Compound  Space group  Functional  Formation enthalpy [eV/atom]  observed
tetragonal Ba3Hf2O7  I4/mmm, #139  r2SCAN meta-GGA  -3.52  -
triclinic Na2SbAsSe4  P1, #1  r²SCAN+rVV10  -0.69  -
rhombohedral Cs4BeP2  R-3m, #166  r²SCAN+rVV10  -0.53  -
monoclinic AgI2Cl  Cm, #8  r²SCAN+rVV10  -0.27  -
tetragonal CaOs2Si2  I4/mmm, #139  r2SCAN meta-GGA  -0.59  -
orthorhombic Ag2CrO4  Fddd, #70  r²SCAN+rVV10  -1.18  Ag2CrO4 (Pnma): formation enthalpy -1.083 eV/atom (298 K, Barin's thermochemical tables)
monoclinic Mg7H12F2  P2/m, #10  HSE06 hybrid DFT  -0.71  -
tetragonal TiZnSi  P4/nmm, #129  r2SCAN meta-GGA  -0.42  -